LaPd2Si2 (I4/mmm) by PBE (remark: without LO-TO splitting) -> highest zone-center phonon frequency 359 cm-1
YLuAl2O6 (Pmma) by PBE -> hole mass (harmonic mean over directions) 0.996 m_e
ordered Na0.25Li0.75H (Pmmm), +1.5% equibiaxial strain in (100), other strain components zero by PBE (remark: without LO-TO splitting) -> highest zone-center phonon frequency 1080 cm-1
mercury sulfide (F-43m), with the lattice vectors of HgSe by PBEsol -> bulk modulus 29 GPa; vs measured: HgS (P3221): bulk modulus 19.4 GPa (powder, high-pressure X-ray diffraction to 20 GPa)